[PBEsol] cubic Cu3MnTe4 (P-43m, cubic): bulk modulus K = 25 GPa
[r²SCAN] monoclinic GeSn (C2/m, monoclinic), (010) in-plane biaxial strain of -3.6%: average DOS within approximately ±0.2 eV of the Fermi level = 0.360 states/eV per atom
[HSE06] tetragonal NbO4Yb (I41/amd, tetragonal) (remark: 4f levels left out): calculated E_gap = 5.73 eV [measured: NbO4Yb (monoclinic fergusonite, C2/c): band gap 4.9 eV (powder, UV-vis diffuse reflectance)]
[r2SCAN+rVV10] rhombohedral C3GeSi6 (R3m, rhombohedral), at a pressure of 4.5 GPa: a-axis length = 3.037 Å, c lattice constant = 48.96 Å, mass density = 3.531 g/cm^3, mean nearest-neighbour (NN) spacing = 1.986 Å, shortest Ge–neighbor distance in the first coordination shell = 2.234 Å, longest Ge–neighbour distance in the first coordination sphere = 2.234 Å
[HSE06+D3] orthorhombic Cl2Ti (Fmm2, orthorhombic), (010) in-plane biaxial strain of -0.5%: a-axis length = 3.205 Å, b lattice parameter = 12.83 Å, c lattice constant = 5.540 Å, mass density = 3.462 g/cm^3, mean nearest-neighbour (NN) spacing = 2.429 Å, shortest Ti–neighbor distance in the first coordination shell = 2.429 Å [measured: unstrained Cl2Ti (P-3m1): density 3.13 g/cm³ (298 K, printed as relative density)]
[PBEsol] Ti4TaAl5 (P4/mmm): optical reflectivity at a wavelength of 589 nm = 49.44 %, real part of the complex refractive index at 589 nm = 2.999, k (589 nm) = 2.781, real part of the complex refractive index at 193 nm = 1.692, k (193 nm) = 2.840
[r²SCAN] tetragonal CRuY2Zn (P4/mmm, tetragonal), (100) in-plane biaxial strain of -1%: c lattice constant = 3.831 Å, mass density = 6.339 g/cm^3, mean nearest-neighbour (NN) spacing = 2.376 Å, shortest C–neighbor distance in the first coordination shell = 1.916 Å, longest C–neighbour distance in the first coordination sphere = 1.916 Å, strain along the (100) plane normal = 0.340 %
[r²SCAN] monoclinic Ca3MgN2Sb2Zn2 (Pm, monoclinic): optical absorption threshold at 10 per micron = 2.128 eV, optical reflectivity at a wavelength of 589 nm = 34.99 %, real part of the complex refractive index at 589 nm = 3.843, k (589 nm) = 0.438, real part of the complex refractive index at 193 nm = 1.448, k (193 nm) = 1.976